Calculated properties

Formula; Space group; Case; Method; Result; lab value
Bi2BeK4; R-3m; -; r²SCAN; formation energy -0.40 eV per atom; -
3C-AlN; -; +3.38% shear strain between [110] and [001]; HSE; computed minimum direct energy gap 5.404 eV; AlN (F-43m): smallest direct gap 5.93 eV (film, spectroscopic ellipsometry)